MnP-type NiSi (001) surface (Pnma, orthorhombic), 11.2 Å film by AM05 -> electronic DOS in a window of about ±0.2 eV centered on the Fermi energy 0.385 states/eV per atom
CSi3 (P-4m2), neutral C interstitial, 32-atom cell by DFT (PBEsol) -> electronic DOS in a window of about ±0.4 eV centered on the Fermi energy 0.167 states/eV per atom
AlB2-type VB2 (P6/mmm) by DFT (PBE) -> E_f -0.74 eV atom⁻¹ [experiment: formation enthalpy -212 kJ/mol, or -0.733 eV per atom (at 298 K, by solute-solvent drop calorimetry)]
monoclinic Pt1 Se4 Sn1 (C2/m, monoclinic), two-dimensional crystal, 1 layer by rev-vdW-DF2 -> VBM depth below vacuum 5.64 eV